r2SCAN+rVV10 gives SrLaAuPb (F-43m, #216) a mean atomic volume of 29.8 Å3/atom.
r2SCAN predicts that BaAl2 (Fd-3m, #227) has a formation energy from the elements of -0.24 eV atom⁻¹.
r2SCAN gives SrThCu2Sn2 (P-3m1) a net magnetic moment μ of 0.00 μB per atom.
r2SCAN gives Li2Mg2S3 (R-3m, #166) a ρ_calc of 2.29 g cm⁻³, an energy relative to the most stable decomposition products of 21 meV per atom and a cohesive energy (E_coh) of 3.79 eV atom⁻¹.
r2SCAN gives Na18PdO8 (P-31m) a net magnetic moment μ of 0.00 μB per atom.
r2SCAN gives Heusler LiNi2Sn a net magnetic moment μ of 0.00 μB per atom.
r2SCAN+rVV10 gives BiTh2N2 (I4/mmm, #139) a formation energy from the elements of -1.75 eV atom⁻¹.
r2SCAN+rVV10 gives CaSnAsBr3 (R3m) a ρ_calc of 4.08 g cm⁻³ and a cohesive energy (E_coh) of 3.51 eV atom⁻¹.
r2SCAN gives Li2MgCl4 (Pc, #7) a net magnetic moment μ of 0.00 μB per atom.
r2SCAN gives antiperovskite La3InO (Pm-3m, #221) (remark: the magnetic order is undecided) a net magnetic moment μ of 0.04 μB per atom.
r2SCAN+rVV10 predicts that IF7 (Pmn21, #31) has a ρ_calc of 3.93 g cm⁻³ and a cohesive energy (E_coh) of 2.43 eV atom⁻¹. When IF7 (I, orthorhombic, Aea2) is measured, the density is 3.62 g/cm³ (128 K).
r2SCAN gives BaAuGaH4 (P63mc) a formation energy from the elements of -0.29 eV atom⁻¹.
PET-OMAD, harmonic (on a structure that the potential relaxed and DFT didn't) gives CsSrAs (P4/nmm) (element: Sr) a lowest zone-center optical phonon frequency (MLIP, imaginary shown as negative) of 29 cm⁻¹, a highest Γ-point phonon frequency without LO-TO splitting (machine-learning potential) of 154 cm⁻¹, a MLIP-predicted frequency of the softest cell-doubling mode (negative for an unstable mode) of 16 cm⁻¹, a most negative phonon frequency (MLIP, 0 if no imaginary modes) of 0 cm⁻¹, a MLIP maximum phonon frequency of 176 cm⁻¹ and an average vibrational frequency calculated with a machine-learned force field of 88 cm⁻¹.
r2SCAN+rVV10 gives FeInSe2 (C2/m, #12) a ρ_calc of 5.72 g cm⁻³ and a cohesive energy (E_coh) of 3.62 eV atom⁻¹.
r2SCAN+rVV10 gives NaBeAs (P63/mmc, #194) a net magnetic moment μ of 0.00 μB per atom.
PBEsol gives Ca2Pt (Fm-3m) a bulk resistivity at room temperature of 12.4 μΩ·cm.
HSE06 predicts that BaZn2ThO5 (P4/mmm, #123) has a calculated minimum direct band gap of 4.00 eV.
HSE06 gives Na2CdGeO4 (Pc) a calculated minimum direct band gap of 3.98 eV.
r2SCAN predicts that AgCuSe (P4/nmm, #129) has a formation energy from the elements of -0.10 eV atom⁻¹.
r2SCAN gives GaSbO4 (Cmmm, #65) a formation energy from the elements of -1.79 eV atom⁻¹.
r2SCAN predicts that γ′-TaCo3 has a degree of spin polarization of the current of -38 %, an ω_p,min over all directions of 4.10 eV, a largest principal value of the plasma frequency tensor of 4.10 eV, a ρλ figure of merit of 11.4 10⁻¹⁶ Ω m², a ρλ figure of merit along the optimum axis of 11.4 10⁻¹⁶ Ω m² and a product of bulk resistivity and mean free path along the least favourable axis of 11.4 10⁻¹⁶ Ω m².
r2SCAN+U predicts that delafossite CuCoO2 (R-3m, #166) has a mean atomic volume of 9.8 Å3/atom. Measurements on it find a volume of 10.05 Å³/atom (diffraction).
r2SCAN+rVV10 gives BPO4 (P21/c) a ρ_calc of 2.21 g cm⁻³ and a cohesive energy (E_coh) of 6.01 eV atom⁻¹. In experiments on BPO4 (high-cristobalite type, I-4), the density is 2.802 g/cm³ (X-ray density).
r2SCAN+rVV10 predicts that ZrS3 (P21/m, #11) has a formation energy from the elements of -1.44 eV atom⁻¹. Measurements on it find a formation enthalpy of -619.8 kJ/mol (powder, assessed value from Chemical Thermodynamics of Zirconium).